Computed values

Mg3Al2O6 (R3m) by LDA => directionally averaged hole effective mass (harmonic mean) 3.036 m_e
HgAu2ZnGa (P3m1) by r2SCAN => formation energy from the elements -0.09 eV atom⁻¹
Ruddlesden–Popper Sr3Ti2O7 (I4/mmm) by r2SCAN+D3(BJ)-ATM => volume per atom 12.8 A^3/atom; vs measured: volume 12.92 Å³/atom (diffraction)
InAl3PSb3 (R3m, rhombohedral), uniaxial [11-20] strain of -2% by AM05 => volume per atom 28.1 A^3/atom
scandium sulfide (Sc2S) (P-3m1, trigonal) by HSE06 (remark: without LO-TO splitting) => ω_max(Γ) 337 cm-1
barium thallium oxide (Ba2Tl2O5) (Ima2, orthorhombic), biaxial ε_∥ = +2.4%, (001) plane by PET-MAD-S 1.6 (machine-learned potential) => lowest zone-center optical phonon frequency (negative if imaginary) -176.8 cm-1
In5GaN2P2As2 (P1, triclinic) by PBEsol => average DOS within approximately ±0.4 eV of the Fermi level 0.071 states/eV per atom, G_Hill 34.23 GPa, Hill Young's modulus E_H 89.61 GPa, largest normal-mode wavenumber at the simulation cell's Brillouin-zone center 502.2 cm-1, ΔE_mix vs. Cm Ga3NPAs and Cm In3NPAs 28.20 meV/atom, VRH Poisson's ratio 0.309
HfTiMoCu intermetallic (F-43m, cubic) by PBEsol => formation energy from the elements -0.09 eV atom⁻¹
L12 FePt3 (Pm-3m), +1.5% uniaxial strain along [110] by PBEsol+DMFT (remark: not the ground state) => theoretical energy gap 0.00 eV
double perovskite Sr2AlTaO6 (Fm-3m), +2% biaxial strain in the (110) plane by r2SCANh => theoretical energy gap 4.82 eV
antifluorite magnesium methanide, biaxial ε_∥ = +2.25%, (110) plane by LDA (remark: without LO-TO splitting) => ω_max(Γ) 424 cm-1
lithium indium chloride (Li2InCl3) (Immm, orthorhombic) by PET-MAD-S 1.6 (machine-learned potential) => volume per atom 22.4 A^3/atom
TiNb2Ru3 intermetallic (P4/mmm, tetragonal) by r2SCAN => lattice parameter a 3.065 Å, unit-cell edge length c 9.767 Å, D_calc 9.719 g cm⁻³, average nearest-neighbor distance ⟨d_NN⟩ 2.692 Å
sodium vanadium hydride (Na3VH6) (R-3, rhombohedral), in the Na3CrH6 lattice by PBEsol => theoretical energy gap 0.00 eV
Ba2CaRuS6 (I4/m) by HSE06 => volume per atom 23.9 A^3/atom
SrCaZrPbO6 (R3, rhombohedral) by PBEsol => low-frequency dielectric constant 21.9